formula & symmetry & system & theory & remark & result & experimental value \\
\hline
Cu₂B₂SSe₃ & Pc & - & M06-SX & doubtful: it includes the strain energy of another functional's geometry & energy relative to the C2 order with 50% unlike pairs 3.525 meV/atom & - \\
MnRhCoGe & F4̄3m & -1% uniaxial strain along [111] & PBEsol & - & orbital moment of the most magnetic element 0.021 μB; energy relative to the unstrained cell 1.189 meV/atom; uniaxial stress, positive in tension -3.002 GPa & - \\
HfMo₃Cr₂N₆ & P3m1 & - & PBEsol & - & calculated band gap 0.00 eV & - \\
MnHgCl₂ & C2/m & - & r2SCAN & doubtful: it includes the strain energy of another functional's geometry & formation energy -1.16 eV/atom & - \\
Mg₂Zn₄Se₅S & P1 & - & PET-OMat-S (machine-learned potential) & without LO-TO splitting & highest zone-center phonon frequency 320 cm-1 & - \\
CaSnI4 & C2/m & - & DD-RSH-CAM & - & calculated smallest direct gap 3.413 eV & - \\
Pb₂SnS₂Te & P3̄m1 & - & r2SCAN & doubtful & mean electron effective mass 0.14 m_e & - \\
Hf₃Fe₄Al & R3̄m & - & PET-OMat-S (machine-learned potential) & - & elastic constant C44 99.43 GPa; Poisson's ratio (Hill average) 0.281; longitudinal speed of sound in a polycrystal 5.016 km/s; transverse speed of sound in a polycrystal 2.769 km/s; elastic Debye temperature 377.1 K & - \\
thallium hexafluoroantimonate & R3̄ & - & r2SCAN & - & elastic constant C13 9.62 GPa; elastic constant C33 40.84 GPa; elastic constant C44 5.07 GPa; Poisson's ratio (Hill average) 0.305; longitudinal speed of sound in a polycrystal 2.461 km/s; transverse speed of sound in a polycrystal 1.303 km/s & - \\
ordered HfS₀.₅Se₁.₅ & P3m1 & - & PET-OMat-S+D3(BJ) (machine-learned potential) & - & bulk modulus 40 GPa & - \\
Dy4SiSe3 & I4/mmm & - & PET-OMat-S (machine-learned potential) & - & shear modulus (Hill average) 41.95 GPa; Young's modulus (Hill average) 105.9 GPa; elastic constant C11 191.3 GPa; elastic constant C12 19.00 GPa; elastic constant C13 19.50 GPa; elastic constant C33 171.0 GPa & - \\
BAl₆P₆Sb & R3m & - & r2SCAN & - & volume 20.4 Å³/atom & - \\
CTe2 & Ibam & started as C2/c & r2SCAN+rVV10 & - & density 4.398 g/cm³; mean distance to the nearest neighbour 1.908 Å; lattice constant a 6.478 Å; lattice constant b 8.588 Å; lattice constant c 7.254 Å; shortest distance from Te to another atom 1.908 Å & - \\
SbGa₃Se₄Te₂ & Cm & - & PBEsol & - & volume 28.3 Å³/atom & - \\
CaHgGe & Pnma & - & PBEsol & - & density of states within about 0.4 eV of the Fermi level 0.303 states/eV per atom; energy relative to the P63/mmc structure -21.24 meV/atom & - \\
YFeO3 & R-3c & - & r2SCAN & - & reflectance at 589 nm 20.41 %; refractive index at 589 nm 2.644; extinction coefficient at 589 nm 0.096; refractive index at 193 nm 2.310; extinction coefficient at 193 nm 0.515 & - \\
α-tin monoselenide & - & +0.75% uniaxial strain along [001] & r2SCAN+rVV10 & - & mean electron effective mass 0.23 m_e & - \\
Ag₅Ge & C2/m & - & PET-MAD-S 1.6 (machine-learned potential) & - & volume 17.4 Å³/atom & - \\
γ-iron disilicide & - & - & OFR2 & - & volume 12.7 Å³/atom & FeSi2 (P4/mmm): volume = 12.88 Å³/atom (diffraction) \\
strontium nitride & R3̄c & - & PET-MAD-S 1.6 (machine-learned potential) & - & bulk modulus 55 GPa & - \\
ordered AlP₀.₄As₀.₆ & I4̄m2 & - & r2SCAN & doubtful & mean electron effective mass 0.33 m_e & - \\
Mn₂Co₃Al & Cmmm & -1% uniaxial strain along [001] & PET-OMat-S (machine-learned potential) & - & energy relative to the unstrained cell 0.578 meV/atom; uniaxial stress, positive in tension -1.637 GPa & - \\
TaCo₄Ge₆ & I4̄2m & - & BLYP & - & calculated band gap 0.00 eV & - \\
Mg₈Pt₄Pd₂ZnCu & P2/m & - & PET-MAD-S 1.6 (machine-learned potential) & - & formation energy -0.70 eV/atom & - \\
Ir₄Rh₄Zn₄Al₃Ge & P4̄2m & - & PET-OMAD-S (machine-learned potential) & - & formation energy -0.63 eV/atom & - \\
V₃In & Cmcm & on the lattice of V3Al & r2SCAN & - & bulk modulus 236 GPa & - \\
1T-silicon ditelluride & - & +3% uniaxial strain along [11-20] & rVV10 & - & density of states within about 0.2 eV of the Fermi level 0.526 states/eV per atom; mean Fermi velocity 4.726 10⁵ m/s; energy relative to the unstrained cell 2.735 meV/atom; uniaxial stress, positive in tension 0.897 GPa & - \\
Ru6CoAu & Pm-3 & on the lattice of Ru6CoCu & r2SCAN & - & reflectance at 589 nm 71.02 %; refractive index at 589 nm 2.718; extinction coefficient at 589 nm 4.868; refractive index at 193 nm 0.808; extinction coefficient at 193 nm 2.331 & - \\
SnAt₂ & P6₃mc & - & PBEsol & doubtful: it includes the strain energy of another functional's geometry & formation energy -0.56 eV/atom & - \\
AsSe & P21/c & +2% uniaxial strain along [010], other dimensions held & r2SCAN+D3(BJ) & - & calculated smallest direct gap 1.726 eV & - \\
aluminium selenide & Pna2₁ & -0.8% uniaxial strain along [100] & evGW0@r2SCAN & - & calculated band gap 2.07 eV & unstrained Al2Se3 (wurtzite, P63mc): band gap = 3.1 eV (298 K) \\
Ti₃NbB₄ & R3̄m & - & vdW-DF3-opt2 & - & density of states within about 0.2 eV of the Fermi level 0.511 states/eV per atom & - \\